Calculated properties

Ba6Bi3N2 (barium bismuth nitride) in #139, under uniaxial strain of -1% in the [110] direction; HISS (remark: doubtful: it relaxed to a cell whose proportions differ from the given one's by over 8%); volume: 37.2 Å³/atom
Al2 As1 Ga3 N1 P3 in #20, under biaxial strain of +1.5% in the (001) plane; DFT (PBEsol); energy relative to the unstrained cell: 3.557 meV/atom; mean in-plane stress, positive in tension: 2.067 GPa
Mn-Fe-Pt compound MnFe6Pt in #25; PET-OMat-S (machine-learned potential) (remark: without LO-TO splitting); highest zone-center phonon: 292 cm-1
beta-PbO2 in P42/mnm; DFT-LDA; volume: 14.3 Å³/atom [experiment: volume = 13.88 Å³/atom (diffraction)]
Zn5Te2SSe2 in P1, P1 order with 39% unlike pairs; r2SCANh (remark: doubtful: it includes the strain energy of another functional's geometry); energy relative to the P1 order with 67% unlike pairs: 1.754 meV/atom
Ga5 Sb3 Se3 in #25; DFT (r2SCAN); calculated smallest direct gap: 0.435 eV
Cl2 Li5 N1 in #71; PET-OMAD-S+D3(BJ) (machine-learned potential); volume: 14.1 Å³/atom
Ti-Pt-Al compound TiPt3Al5 in #44; WC; density of states within about 0.2 eV of the Fermi level: 0.594 states/eV per atom
rhombohedral B13N2; LAK (remark: doubtful: it includes the strain energy of another functional's geometry); formation energy: -0.20 eV/atom
KFeSe2 (potassium iron selenide) in #15, ε_biax = +1.5% in the (001) plane, all other strains zero; AM05; magnetic moment: 0.00 μB/atom
Fe4Co3MnB4 (iron cobalt manganese boride) in #38; DFT (r2SCAN); volume: 9.1 Å³/atom
Al1 As1 In2 N2 in #156, under biaxial strain of -1% in the (0001) plane; GAM; mean in-plane stress, positive in tension: -1.590 GPa
MgZnGa4O8 in Amm2; DFT (r2SCAN); formation energy: -2.10 eV/atom
Li3 S4 Sb1 in #139; EV93; calculated band gap: 0.00 eV
MgInMnCl6 (magnesium indium manganese chloride) in #149; MS-B86bl; density of states within about 0.2 eV of the Fermi level: 0.126 states/eV per atom; spin polarisation near the Fermi level: -43.17 %; largest spin moment on one atom: 4.444 μB
As2SbTe3 in P-3m1; r2SCAN+rVV10; volume: 28.7 Å³/atom
Al4 Ga2 P3 Sb3 in #115, P-4m2 chemical order, 22% hetero-pairs; hybrid DFT (HSE06); formation energy: -0.38 eV/atom
Mg2Hg2ZnSe5 (magnesium mercury zinc selenide) in #160; PET-OMat-S (machine-learned potential); shear modulus (Hill average): 16.60 GPa; Young's modulus (Hill average): 44.33 GPa; elastic constant C11: 70.79 GPa; elastic constant C12: 32.90 GPa; elastic constant C13: 29.87 GPa; elastic constant C33: 76.80 GPa
FeGa6Ge2 (iron gallium germanide) in #189; AM05; formation energy: -0.01 eV/atom
RbRuO3 (rubidium ruthenium oxide) in #14, at the lattice parameters of KRuO3; r2SCAN0 (remark: doubtful); largest spin moment on one atom: 0.672 μB
TaReTe4 in Pmmn; rev-vdW-DF2; onset of strong absorption (10 per μm): 1.047 eV; reflectance at 589 nm: 45.71 %; refractive index at 589 nm: 4.539; extinction coefficient at 589 nm: 1.663; refractive index at 193 nm: 1.544; extinction coefficient at 193 nm: 2.165
V-Cu compound VCu in #221, at the lattice parameters of VRu; DFT (r2SCAN); mean distance to the nearest neighbour: 2.586 Å; mean distance from the Cu site to its 8 nearest neighbours: 2.586 Å
NiPd3Au3Al in C2; DFT (r2SCAN) (remark: doubtful); density of states within about 0.4 eV of the Fermi level: 0.480 states/eV per atom
C7H4BrNSe in P21; DD-r2SCANH; calculated smallest direct gap: 4.407 eV
ordered BiSe1.75S0.25 in #8, under uniaxial strain of -0.8% in the [010] direction; PET-OMAD-S+D3(BJ) (machine-learned potential); volume: 24.5 Å³/atom
C12H16CdN2S8 in #12, under biaxial strain of -0.8% in the (010) plane; DFT-LDA; calculated band gap: 1.26 eV
Zn4N (zinc nitride) in #221; DFT (PBEsol); formation energy: 0.36 eV/atom
La2GaAl2Sn in Imm2; DFT (r2SCAN); density of states within about 0.4 eV of the Fermi level: 0.397 states/eV per atom; energy relative to the P-6m2 order with 25% unlike pairs: -26.29 meV/atom
In-Sc-Pt-Ga compound InScPt2Ga2 in #164; DFT (r2SCAN); density: 10.97 g/cm³; mean distance to the nearest neighbour: 2.673 Å; lattice constant a: 4.390 Å; lattice constant c: 6.252 Å; mean distance from the In site to its 14 nearest neighbours: 3.058 Å
Ca1 H1 Mg1 P1 in #166, under biaxial strain of +2% in the (0001) plane; PET-MAD-S 1.6 (machine-learned potential); energy relative to the unstrained cell: 5.473 meV/atom; mean in-plane stress, positive in tension: 2.307 GPa
Ca1 I1 P1 Zr1 in #160, at the lattice parameters of SrZrPI; sX-LDA; mean Fermi velocity: 1.443 10⁵ m/s
ZrRuCoAl in F-43m; DFT (PBEsol); volume: 14.3 Å³/atom